Calculated properties

At the a photodiode's simulation (drift-diffusion, with HSE06's gap and AMSET on r²SCAN's bands) level, Sc3MoN4 (space group I-43m, No. 217) (wavelength: 670, thickness: 2500, diameter: 30, bias: 5, gap: HSE06, bands: semilocal) shows a quantum efficiency under 670 nm illumination of 100 %.
At the isotropic Eliashberg theory in r²SCAN level, Sc3TiN4 (space group Cmmm) shows a r2SCAN superconducting transition temperature from isotropic Eliashberg theory including any spin-orbit correction of 0.0 K.
At the HSE06 hybrid DFT level, ordered In0.5Al0.5N (space group Pna2_1, No. 33) shows a heat of formation of -0.7 eV/atom.
At the r²SCAN+rVV10 level, Mg2RuGe (space group P63/mmc) shows a volumetric mass density of 5.34 g/cm^3, a signed distance to the hull of all other phases (positive above) of 46 meV atom⁻¹, an atomisation energy per atom of 3.84 eV/atom and an electronic density of states at the Fermi level N(E_F) of 0.53 per eV per atom.
According to HSE06 with independent particles, at long wavelengths, Li2ZnSnTe4 (space group I-42m, No. 121) has a HSE06 independent-particle birefringence in the long-wavelength limit of 0.019 and a static refractive index (HSE06, independent-particle approximation) of 2.60.
At the r²SCANh level, LuTa7O19 (space group P-6c2, No. 188) shows a high-frequency relative permittivity of 4.76, a wavenumber of the lowest optical phonon at the Γ point of 42 cm-1 and a top of the phonon spectrum at Γ with the LO–TO correction applied of 1008 cm-1.
At the r²SCAN+rVV10 level, MgGa2PbAs4 (space group I-42m) shows a volumetric mass density of 5.47 g/cm^3, a signed distance to the hull of all other phases (positive above) of 96 meV atom⁻¹ and an atomisation energy per atom of 3.22 eV/atom.
According to vdW-DF-cx, Pt2In3 (space group P-3m1, No. 164) has a calculated energy gap of 0.0 eV.
According to r2SCAN meta-GGA, SrNiSn (space group Pnma) has a bulk modulus B_0 of 60 GPa.
At the r2SCAN meta-GGA level, Mn3Ru (space group P4/mmm, No. 123) shows a volumetric mass density of 7.95 g/cm^3, a signed distance to the hull of all other phases (positive above) of -90 meV atom⁻¹, an atomisation energy per atom of 4.15 eV/atom and an electronic density of states at the Fermi level N(E_F) of 0.46 per eV per atom.
At the r2SCAN meta-GGA level, NbMnPd6 (space group P4/mmm, No. 123) shows a volume per atom of 15 A^3/atom.
According to r2SCAN meta-GGA, Zr3GaC2 (space group P63/mmc) has a heat of formation of -0.9 eV/atom.
At the vdW-DF-cx level, Ta3Te2 (space group I4/mmm) shows a heat of formation of -0.2 eV/atom.
At the Boltzmann equation in r²SCAN, with In's mass set to 31 level, indium orthovanadate (space group Cmcm, No. 63) (temperature: 300, mass of: In, mass: 31.0) shows a coherence fraction κ_C/(κ_P + κ_C) at 300 K from r2SCAN BTE calculations with one element's mass modified of 2.49 %, a 4-phonon to total scattering rate ratio τ_4ph⁻¹/τ_tot⁻¹ for heat-carrying modes with one element's mass rescaled (phonon BTE, r2SCAN, 300 K) of 6.9 %, a phonon MFP at 50% κ_L accumulation at 300 K from the r2SCAN BTE with the atomic mass of one element modified of 41.6 nm, a r2SCAN phonon thermal conductivity in the a direction at 300 K from Boltzmann transport theory with one element's mass artificially altered of 17.91 W/m·K, a r2SCAN lattice thermal conductivity κ_lat in the b direction at 300 K from the Boltzmann transport equation with one element's mass altered of 12.21 W/m·K and a κ_ph ∥ c (300 K, phonon BTE, DFT-r2SCAN, modified mass for one element) of 13.95 W/m·K.
At the r2SCAN meta-GGA level, rock-salt barium monotelluride shows a LTC in the direction of easiest heat flow at 300 K from the phonon Boltzmann equation at the r2SCAN level of 8.36 W/m·K.
According to r²SCAN+DMFT at 600 K with a fixed double counting, Fe5Co6Ge (space group Immm, No. 71) has a relative resistivity variation (assumed scattering rate 1/τ → 0.1/τ) of 6 %, a paramagnetic PF (DMFT, 600 K) of 1.9 μW/(cm K²) and a paramagnetic DMFT electronic thermal conductivity at 600 K of 12.0 W/m·K.
At the r²SCAN+U level, SrCu(PO4)F (space group P212121) (remark: without scattering by spins) shows a r2SCAN+U phonon thermal conductivity in the a direction at 300 K from Boltzmann transport theory of 0.97 W/m·K, a κ_lat,b (300 K, BTE, r²SCAN+U) of 1.39 W/m·K, a κ_L along c at 300 K (r2SCAN+U, phonon BTE) of 1.18 W/m·K, a lattice thermal conductivity along the most conductive direction at 300 K (BTE, r2SCAN+U) of 1.39 W/m·K and an orientation-averaged κ_ph at 300 K with all elements monoisotopic (Boltzmann transport, r2SCAN with a Hubbard U correction) of 1.18 W/m·K.
According to an optimally tuned hybrid (PBE-based, with a spin-orbit correction), ordered CdTe0.75Se0.25 (space group Pmm2, No. 25) has a calculated difference between the minimum direct gap and the fundamental gap with the optimally tuned hybrid functional of 0.00 eV.
At the r2SCAN meta-GGA level, Sr2ZnAl (space group R3m, No. 160) shows a volumetric mass density of 3.10 g/cm^3, a signed distance to the hull of all other phases (positive above) of 10 meV atom⁻¹, an atomisation energy per atom of 2.38 eV/atom and an electronic density of states at the Fermi level N(E_F) of 0.85 per eV per atom.
According to HSE06, without spin-orbit coupling, PrSeBr (space group P2_1/c, No. 14) (wavelength: 200, thickness: 2000, diameter: 50, bias: 3, gap: HSE06, bands: semilocal) (remark: 4f levels left out) has a calculated absorber energy bandgap (E_g) in the photodiode of 2.97 eV.
At the r²SCAN+U+rVV10 level, YMoO3 (space group Pnma, No. 62) shows a volume per atom of 12 A^3/atom.
According to phonons at Γ and the response to a field (r²SCAN), Zn2PI (space group I-42d, No. 122) has an AMSET input static dielectric constant ε_0 of 12.4 and an effective POP energy of 16 meV.
At the r2SCAN meta-GGA level, CaCu5-type lanthanum pentanickel shows a G-modulus of 63 GPa and a Young modulus of 165 GPa. When it is measured, the shear modulus is 62.34 GPa (polycrystal, 0 K, resonant ultrasound) and the Young's modulus is 162.8 GPa (0 K, resonant ultrasound).
According to r2SCAN meta-GGA, Zr3Ag4Zn2 (space group Cccm, No. 66) has a magnetization M of 0.0 μB per atom.
According to derived from HSE06, and from the Bethe-Salpeter equation (on r²SCAN's bands, from G0W0's gap), with any spin-orbit correction, spinel zinc gallium oxide has an excitation energy of the lowest optically active exciton, including any spin-orbit correction of 5.07 eV.
According to Ziman's formula (on r²SCAN's electron-phonon coupling, with PBEsol's spin-orbit correction), TiV4W (space group F-43m) has a relative increase in electron-phonon resistivity with temperature at 300 K in r²SCAN (spin-orbit correction included, if any) of 0.375 % per K.
According to r2SCAN meta-GGA, YRe2SiC (space group Pnma) has a volumetric mass density of 10.67 g/cm^3, a signed distance to the hull of all other phases (positive above) of -52 meV atom⁻¹, an atomisation energy per atom of 6.86 eV/atom and an electronic density of states at the Fermi level N(E_F) of 0.34 per eV per atom.
According to r²SCAN, from the optical spectrum, L21 Co2ZrSn has a Drude plasma frequency of 3.18 eV.
According to Boltzmann equation in r²SCAN, PbNiF6 (space group R-3, No. 148) has a coherence fraction κ_C/(κ_P + κ_C) at 300 K from r2SCAN BTE calculations of 4.89 % and an average frequency-normalised phonon linewidth at 300 K (Boltzmann transport, r2SCAN) of 3.35 %.
At the r2SCAN meta-GGA level, NdRu2B2 (101) (space group Fddd, No. 70) shows a workfunction of 3.7 eV.
At the HSE06 hybrid DFT level, Sr5Bi2O2 (space group Ima2) shows a calculated min. direct gap of 1.60 eV, a volumetric mass density of 5.40 g/cm^3 and a signed distance to the hull of all other phases (positive above) of 52 meV atom⁻¹.
At the r²SCANh level, BaMg2Al2N4 (space group Cm, No. 8) shows a magnetization M of 0.0 μB per atom.